MoIr [P4/mmm]; GGA-PBEsol; V/N 14.6 A^3/atom [measured: MoIr (Pmma): volume = 14.64 Å³/atom (diffraction)]
CdVO3 [Cmcm]; GGA-PBEsol; V/N 16.0 A^3/atom [measured: CdVO3 (Pnma): volume = 13.39 Å³/atom (diffraction)]
ZrNi3 [Fmmm]; r2SCAN+rVV10; V/N 12.8 A^3/atom [measured: ZrNi3 (P63/mmc): volume = 13.13 Å³/atom (diffraction)]
Pd [Fm-3m], -0.8% biaxial strain in the (110) plane; mBEEF; V/N 14.6 A^3/atom [measured: unstrained Pd (Fm-3m): volume = 14.75 Å³/atom (diffraction)]
IrPt2Al2 [P-3m1], pressure: 10 GPa; HSE06 hybrid DFT; V/N 14.4 A^3/atom
Zr2PdIn [P4/mmm]; r2SCAN+D3(BJ); V/N 19.7 A^3/atom
VFe2ScN [P4/mmm]; GGA-PBEsol; V/N 11.4 A^3/atom
SrAg2Se2 [I4/mmm]; GGA-PBEsol; V/N 22.5 A^3/atom